Simulation summary

Compound & Space group & Case & Functional & Remark & Calculated minimum direct band gap [eV] & measured \\
\hline
β-ZrNI & - & isolated sheet, 2 layers & PBE+D3(BJ) & - & 1.797 & - \\
ordered W₀.₅Mo₀.₅O₃ & Pmc2₁, no. 26 & isolated sheet, 2 layers & DFT (PBEsol) & - & 1.550 & - \\
Ge₂N₂O & Cmc2₁, no. 36 & - & HSE06@PBE & - & 4.397 & - \\
InAlSeTe & P3m1, no. 156 & isolated sheet, 3 layers & rev-vdW-DF2 & - & 0.490 & - \\
ordered Sb₂Se₁.₅Te₁.₅ & C2/m, no. 12 & - & PBE+D3 & doubtful: the gap is so narrow that the bands may be crossed or inverted & 0.015 & - \\
ordered In₀.₅Ga₀.₅Se & P-3m1, no. 164 & isolated sheet, 1 layer & DFT-LDA & - & 1.473 & - \\
W₃MoS₆Se₂ & Cm, no. 8 & isolated sheet, 2 layers & PBE+D3(BJ) & - & 1.405 & - \\
ordered Sc₀.₅Al₀.₅N & P3m1, no. 156 & - & WC & - & 3.211 & - \\
rutile SnO2 & P42/mnm & (001) surface, 8.1 Å film & DFT-LDA & - & 0.154 & bulk SnO2 (rutile, P42/mnm): band gap 3.54 eV (298 K, direct) \\
GeSb₂Te₄ & R3m, no. 160 & isolated sheet, 2 layers & r2SCAN meta-GGA & doubtful: the gap is so narrow that the bands may be crossed or inverted & 0.110 & - \\
Ge3Si3P4As2 & Cm & - & DFT-LDA & - & 0.466 & - \\
3C-SiC & F-43m & (110) surface, 9.2 Å film, hydrogen-capped & HSE06+D3(BJ) & - & 2.979 & bulk SiC (3C, F-43m): smallest direct gap 6.0 eV (298 K) \\
LiYNCl & R3m, no. 160 & (11-20) face, 7.0 Å film & DFT (PBE) & - & 1.900 & - \\
B1 KF & - & (001) face, 13.6 Å film & HSE06@PBE & - & 7.112 & bulk KF (Fm-3m): band gap 10.9 eV \\
Rb₄IrAuC₄ & P-3m1, no. 164 & (11-20) face, 5.5 Å film & HSE06@PBE & doubtful: the k-mesh, or the interpolation on it, may be too coarse & 0.853 & - \\
Pb2O3 & Cmcm & - & DFT (PBEsol) & - & 1.086 & - \\
ScInN2 & P4/mmm & (110) surface, 9.1 Å film & HSE06 hybrid DFT & - & 1.628 & - \\
SiO₂ & - & (110) surface slab, about 12 Å thick & DFT (PBE) & - & 3.816 & - \\
Ga₂S₂Se & Imm2, no. 44 & (100) face, 5.6 Å film & HSE06@PBE & - & 2.745 & - \\
ZnGeBr₆ & R3, no. 146 & isolated sheet, 2 layers & HSE06@PBE & - & 2.443 & - \\
monoclinic Ag₂CO₃ & - & (001) face, 9.8 Å film & r2SCAN meta-GGA & - & 1.597 & - \\
ordered Zr₀.₅Ti₀.₅O₂ & P2/c, no. 13 & (001) face, 10.2 Å film & DFT (PBE) & - & 2.324 & bulk Zr0.5Ti0.5O2 (alloy, Pbcn): band gap 3.65 eV (diffuse reflectance at room temperature) \\
ordered In₀.₅Al₀.₅N & Pna2₁, no. 33 & - & HSE06@PBE & - & 2.591 & In0.5Al0.5N (alloy, wurtzite, P63mc): optical gap 2.56 eV (film, sputtered on sapphire, degenerate n-type 10^20-10^21 cm-3, Burstein-Moss shifted) \\
ordered W₀.₅Mo₀.₅S₂ & Cm, no. 8 & isolated sheet, 1 layer & HSE06@PBE & - & 2.349 & bulk W0.5Mo0.5S2 (alloy, 2H, P63/mmc): smallest direct gap 1.94 eV (80 K, reflectance spectroscopy) \\
Ce₂ZrO₆ & P-3m1, no. 164 & - & DFT (PBEsol) & - & 1.873 & - \\
ordered Cd₀.₅Zn₀.₅O & Cm, no. 8 & - & HSE06 hybrid DFT & - & 1.443 & - \\
h-ScN & P63/mmc & - & LAK & - & 1.761 & ScN (rock-salt, Fm-3m): smallest direct gap 2.1 eV \\
Bi2Te3 & R-3m & sheet, 2 layers & vdW-DF-cx & - & 0.645 & bulk Bi2Te3 (R-3m): smallest direct gap 0.18 eV \\
ordered InTe₀.₅Se₀.₅ & C2/m, no. 12 & isolated sheet, 2 layers & HSE06@PBE & - & 1.593 & - \\
SnGeS₂Se₂ & Cm, no. 8 & isolated sheet, 1 layer & HSE06@PBE & - & 1.099 & - \\
ordered Hf₀.₅Zr₀.₅S₂ & P2/m, no. 10 & isolated sheet, 2 layers & DFT-LDA & - & 0.903 & - \\
CdHg₂Te₃ & - & (010) surface slab, about 14 Å thick ({110} on the underlying cubic axes), with S for the outermost Te & HSE06 hybrid DFT & - & 0.828 & - \\